Calculated properties

[HSEsol] BaAgAlF6 (P312): calculated E_g = 4.94 eV
[optB88-vdW] In3AgIr2Y3 (P-62m), at 2 gigapascals: calculated E_g = 0.00 eV
[r2SCAN+rVV10] La2Co2Sn (R-3m): calculated E_g = 0.00 eV
[LDA] GaInAsSb (P4/mmm), at 0.5 gigapascals: calculated E_g = 0.00 eV
[PBEsol] Ga4PdRu3 (R-3m): calculated E_g = 0.00 eV
[TASK] Ge2H7N3O2 (P-1): calculated E_g = 4.26 eV
[HISS] GaAu (Pnma) (remark: doubtful: it relaxed to a cell whose proportions differ from the given one's by over 8%): calculated E_g = 0.00 eV [experiment: band gap 0 eV (a metal, no gap)]
[vdW-DF3-opt1] C12H6Se6 (C2/c): calculated E_g = 0.87 eV